Calculated properties

1. 2H-WSSe: PBE+D3(BJ) a-axis lattice constant 3.214 Å, c 12.42 Å, volumetric mass density 8.814 g/cm³, average nearest-neighbour interatomic distance 2.451 Å, mean interlayer spacing ⟨d⟩ 6.212 Å
2. Cd4Zn2Se3Te3 (Cm): PBE a-axis lattice constant 16.39 Å, lattice parameter b 4.413 Å, c 10.59 Å, angle β between the conventional lattice vectors a and c 105.8 °
3. scandium gold silicide ScAuSi (P-6m2): r2SCAN a-axis lattice constant 4.223 Å, c 6.880 Å [lab value: a = 4.212 Å (single crystal, single-crystal diffractometry)]
4. Ga2Cu intermetallic (Fm-3m): PBEsol a-axis lattice constant 5.762 Å, volumetric mass density 7.046 g/cm³, average nearest-neighbour interatomic distance 2.495 Å, shortest interatomic distance d_min 2.495 Å
5. zirconium aluminum antimonide Zr10Al3Sb3 (P-62m), Ga_Al center, sublattice concentration 1/6: PBE a-axis lattice constant 8.370 Å, c 5.728 Å, average of the 11 shortest interatomic distances from the doping site 3.042 Å, per-atom volume change ΔV/V0 -0.198 %
6. lanthanum chromium germanide LaCrGe3 (P63/mmc): PBE a-axis lattice constant 6.214 Å, c 5.755 Å [lab value: a = 6.176, c = 5.745 Å (295 K, neutron powder diffraction)]
7. 2H-tungsten telluride (P63/mmc), S_Te center, sublattice concentration 1/16: rev-vdW-DF2 a-axis lattice constant 3.511 Å, c 14.10 Å, average of the 3 shortest interatomic distances from the doping site 2.431 Å, per-atom volume change ΔV/V0 -1.509 %
8. Si7C5Ge2 (P1): PBE a-axis lattice constant 3.214 Å, lattice parameter b 5.799 Å, c 10.17 Å